DFT results

c-BN, biaxially strained by +3% in the (110) plane, cell otherwise fixed by DFT (PBE) → computed smallest direct gap 8.054 eV; vs measured: BN (hexagonal (layered), P63/mmc): smallest direct gap = 6.42 eV (film, 300 K, photocurrent excitation spectroscopy)
MgZn$_3$O$_4$ (space group P$\bar{4}$3m) by PBE+D3(BJ) → computed smallest direct gap 1.442 eV; vs measured: Mg0.25Zn0.75O (alloy, wurtzite, P63mc): band gap = 3.8 eV (film, 300 K, optical absorption)